VSnS3Se [P3m1, no. 156], P = 6 GPa | LDA (VWN) | DOS within ~0.2 eV of EF 0.542 states/eV per atom | maximum spin magnetic moment on a single atom 0.000 μ_B
beta-Cu2BaS2 | PET-MAD-S 1.6 (machine-learned potential) | minimum optical phonon frequency ω_min at the Γ point (imaginary modes negative) 75.20 cm^-1
w-BN [P63mc], +3% uniaxial strain along [0001], other dimensions held | DFT-r2SCAN | static k value 7; vs experiment: unstrained BN (phase not stated): static permittivity = 4 (ceramic, 298 to 373 K, at 10 MHz)
Sn2K2AsSb [P3m1, no. 156], under uniaxial strain of -1% in the [1-100] direction | PET-OMAD-S+D3(BJ) (machine-learned potential) | volume 31 Å³/atom
SnC7 [R3, no. 146] | DFT-PBE | crystallographic density Dx 5.338 g/cm^3 | mean NN distance 1.628 Å | lattice parameter along the a axis 7.264 Å | c 4.141 Å | avg. NN distance at the C site (4 neighbors) 1.754 Å
WTeS6 [P4/mmm] | DFT-PBE | DOS within ~0.2 eV of EF 0.711 states/eV per atom
SnZnO2 [P4mm] | PBE+D3(BJ) | volume 17 Å³/atom
MoVSi [F-43m] | MACE-MPA-0 (machine-learned potential) | GH 22.36 GPa | Young's modulus (Voigt–Reuss–Hill average) 63.72 GPa | single-crystal elastic constant C11 167.2 GPa | single-crystal elastic constant C12 128.1 GPa | single-crystal elastic constant C44 24.48 GPa | Poisson's ratio (Voigt–Reuss–Hill average) 0.425
Ni2Mo4C [Fd-3m, no. 227] | DFT-PBE | lattice parameter along the a axis 11.28 Å
AlPN2 [P3m1, no. 156] | rev-vdW-DF2 | formation energy -0.2 eV/atom
GaN, freestanding sheet | HSE06@PBE | ionization potential (IP) 6.2 eV
SnHgNd2O6 [P4/mmm, no. 123] | DFT-PBEsol | formation energy -1.8 eV/atom
ordered Ga0.2Al0.8P [Imm2, no. 44] | DFT (LDA) | longitudinal acoustic velocity (polycrystalline average) 7.487 km/s | S-wave velocity of the polycrystalline material 4.196 km/s | θD^el 511.6 K
Ti2SnO6 [C2, no. 5] | DFT-PBEsol | calculated min. direct gap 3.669 eV
Sr2TiCoO6 [P4/mmm], +4.5% uniaxial strain along [001] | CHGNet 0.3.0 (machine-learned potential) | ΔE vs. the undeformed cell 8.604 meV atom⁻¹ | σ_uniaxial (tensile > 0) 5.383 GPa
MgSiAs2O8 [Amm2, no. 38] | MACE-MPA-0+D3(BJ) (machine-learned potential) | bulk modulus B 70 GPa
α-GeTe [R3m, no. 160], biaxially strained by +2.25% in the (0001) plane | PET-OMAD-S (machine-learned potential) | ΔE vs. the undeformed cell 5.813 meV atom⁻¹ | mean in-plane normal stress in the tension-positive convention 1.557 GPa
Al3Nb3N8 [Pm] | SevenNet-l3i5 (machine-learned potential) | GH 42.04 GPa | Young's modulus (Voigt–Reuss–Hill average) 112.6 GPa | Poisson's ratio (Voigt–Reuss–Hill average) 0.340 | longitudinal acoustic velocity (polycrystalline average) 6.512 km/s | S-wave velocity of the polycrystalline material 3.207 km/s | θD^el 448.1 K
ordered GeS0.25Se0.75 [P-1, no. 2] | rev-vdW-DF2 | crystallographic density Dx 5.099 g/cm^3 | mean NN distance 2.525 Å | lattice parameter along the a axis 5.804 Å | lattice parameter b 5.806 Å | c 11.55 Å
spinel Cr2ZnS4 | DFT-PBE (remark: without LO-TO splitting) | highest phonon wavenumber at q = 0 (without LO–TO splitting) 366 cm^-1
ZnSn4S5 [I4/mmm, no. 139], P = 4.5 GPa | r²SCAN+rVV10 | volume 22 Å³/atom
MnSb [P6_3/mmc, no. 194], starting from the wurtzite structure | DFT-r2SCAN (remark: doubtful: it includes the strain energy of another functional's geometry) | relative total energy (P63/mmc phase taken as zero) 142.5 meV atom⁻¹
ordered Hf0.5Zr0.5O2 [Cmmm, no. 65], +3% strain along the [100] axis, no transverse cell relaxation | DFT-PBEsol | mean NN distance 2.098 Å | shortest Hf–neighbor distance in the first coordination shell 2.080 Å | distance from hafnium to the furthest atom in its first coordination sphere 2.135 Å
Co7Zr4Ge6 [Im-3m, no. 229], (111) in-plane biaxial strain of +3.6%, no out-of-plane cell relaxation | DFT-PBE | mean NN distance 2.552 Å | shortest Co–neighbor distance in the first coordination shell 2.453 Å | distance from cobalt to the furthest atom in its first coordination sphere 2.595 Å
MnFePdNi5 [P4/mmm] | DFT-PBEsol (remark: doubtful) | formation energy 0.1 eV/atom
CrPtBa3O6 [C2/c, no. 15] | DFT-r2SCAN | maximum spin magnetic moment on a single atom 3.620 μ_B
NbTiSSe3 [P3m1], at 3 GPa | DFT (LDA) | DOS within ~0.2 eV of EF 0.502 states/eV per atom
LaCeTe6, freestanding sheet, biaxially strained in plane by +1% | DFT-HSE06 | maximum spin magnetic moment on a single atom 0.989 μ_B
hexagonal WN [P-6m2, no. 187] | DFT-PBEsol | volume 10 Å³/atom; vs experiment: volume = 10.23 Å³/atom (diffraction)
LaLuO3 [P3m1], -2% biaxial strain in the (0001) plane | WC | ΔE vs. the undeformed cell 10.48 meV atom⁻¹ | mean in-plane normal stress in the tension-positive convention -5.829 GPa
NbLiO3 [Amm2, no. 38] | DFT (LDA) | calculated band gap Eg 2.2 eV; vs experiment: NbLiO3 (R3c): band gap = 3.76 eV (powder, diffuse reflectance)
InCuCs2Br6 [I4/mmm, no. 139] | DFT-HSE06 | calculated min. direct gap 1.928 eV